crystal, symmetry, system, method, result, observed
MgZr2N3Cl, P4/mmm, -, PET-OMAD-S (machine-learned potential), average volume per atom 13.5 Å³/atom, -
monoclinic Ni5CoIr2Si8, "Pm, monoclinic", "+4.5% equibiaxial strain in (001), other strain components zero", DFT (PBE), D(E) averaged from about 0.4 eV below to about 0.4 eV above E_F 0.363 states/eV per atom; E(ε) − E(0) 59.50 meV/atom; average in-plane stress (tensile positive) 14.86 GPa, -
BaZrO3, P4mm, on the lattice of PbZrO3, mBJ, calculated E_g^dir 4.398 eV, "unstrained BaZrO3 (cubic perovskite, Pm-3m): smallest direct gap = 4.89 eV (UV-visible transmittance)"
rhombohedral GeBi2Te4, "R-3m, rhombohedral", "-3% equibiaxial strain in (0001), other strain components zero", rVV10, mean nearest-neighbour distance 3.045 Å; shortest center-to-vertex distance in the Te coordination polyhedron 3.007 Å; distance from tellurium to the furthest atom in its first coordination sphere 3.273 Å, -
tetragonal Ge2SeTe, "P4/mmm, tetragonal", under an applied pressure of 1.5 GPa, r2SCAN meta-GGA, C44 30.54 GPa; Poisson's ratio (Voigt–Reuss–Hill average) 0.192; longitudinal sound speed in the polycrystalline material 4.575 km s⁻¹; transverse wave speed c_T in a polycrystalline solid 2.824 km s⁻¹; Debye temperature from elastic constants 322.0 K, -
orthorhombic HfZr3O8, "Pmm2, orthorhombic", +1.5% axial strain along [100] at fixed cross-section, DFT (PBEsol), calculated energy gap 3.96 eV, -
cubic lead titanate, -, -, DFT (PBEsol), average volume per atom 12.0 Å³/atom, "PbTiO3 (P4mm): volume = 12.62 Å³/atom (298 K, diffraction)"
CuSnO2, -, "2D form, in-plane uniaxial ε = +1.2%, ⊥ shortest lattice translation", DFT (PBE), electron work function 5.16 eV, -
orthorhombic HgCuAgI4, "P222, orthorhombic", -, GFN1-xTB (tight binding), lowest zone-center optical phonon frequency (negative if imaginary) 43.04 cm^-1, -
Sb2Te2Se, -, 2D form, PBE+D4, E_vac − E_VBM 5.02 eV, -
hexagonal Nb3Al3N8, "P-6, hexagonal", -, SevenNet-l3i5 (machine-learned potential), average volume per atom 14.4 Å³/atom, -
In5PAs4, R3m, -, PBE0, calculated E_g^dir 1.245 eV, -